tetragonal Ge2SiSn in P-4m2 | hybrid DFT (HSE06) | calculated electronic band gap: 0.56 eV
chalcopyrite GeSb2Zn | hybrid DFT (HSE06) | calculated electronic band gap: 0.48 eV
stannite Cu2HgSe4Sn | BLYP | calculated electronic band gap: 0.00 eV; vs experiment: band gap 0.17 eV (stannite, 300 K, direct)
Sr3Ga3Ge2SbO14 in P321, -1.5% biaxial strain in the (0001) plane | hybrid DFT (HSE06) | calculated electronic band gap: 5.13 eV
ZnAgIn in P4/nmm | N12 | calculated electronic band gap: 0.00 eV
AuScTe2 in I-42d | hybrid DFT (HSE06) | calculated electronic band gap: 1.74 eV
tetragonal Ag2GaInS4 in I-4 | hybrid DFT (HSE06) | calculated electronic band gap: 1.85 eV
tetragonal GeP | r²SCAN+D3(BJ) | calculated electronic band gap: 0.00 eV; vs experiment: GeP (C2/m): band gap 0.9 eV
perovskite KO3Ta, -2% uniaxial deformation along [111] | hybrid DFT (HSE06) | calculated electronic band gap: 3.46 eV; vs experiment: KO3Ta (Pm-3m): band gap 3.5 eV (n-type)
hexagonal Ba3GaN3 in P6_3/m | hybrid DFT (HSE06) | calculated electronic band gap: 1.19 eV
rhombohedral BaBr3H3O3Sr2 in R3 | DSH | calculated electronic band gap: 7.26 eV
monoclinic AlGa3Sb4 in Pm | PBE0 | calculated electronic band gap: 1.40 eV
L12 Pt3Ag in Pm-3m, +0.8% uniaxial strain along [001] | rVV10 | calculated electronic band gap: 0.00 eV
rhombohedral CuGePTe in R3m | hybrid DFT (HSE06) | calculated electronic band gap: 0.00 eV
monoclinic VZn5 in P2/m, in the unit cell of ZrZn5 | DFT (r2SCAN) | calculated electronic band gap: 0.00 eV
monoclinic AlNaSSe2 in Cm, in the unit cell of NaTlSe2S | rSCAN | calculated electronic band gap: 0.69 eV
tetragonal BMn2 in I4/mcm | AM05 | calculated electronic band gap: 0.00 eV; vs experiment: BMn2 (phase not stated): band gap 0 eV (a metal, no gap)
stannite Cu2Se4SnZn | hybrid DFT (HSE06) | calculated electronic band gap: 0.63 eV; vs experiment: Cu2Se4SnZn (I-4): band gap 1.0 eV
tetragonal HgSnTe4Zn2 in I-4 | HSE12+SOC | calculated electronic band gap: 0.62 eV
tetragonal Sn2Sr in I4_1/amd | r²SCAN+D3(BJ) | calculated electronic band gap: 0.00 eV
orthorhombic As3Sc4Se in Cmmm, in the unit cell of Sc4As3S | HISS+SOC | calculated electronic band gap: 0.00 eV
orthorhombic AlZnZr2 in Pmmm | SCAN | calculated electronic band gap: 0.00 eV
tetragonal Cu2O2S2ScY in P4mm | HSEsol | calculated electronic band gap: 2.55 eV
trigonal HgMg5S3Se3 in P3m1 | SCAN | calculated electronic band gap: 1.58 eV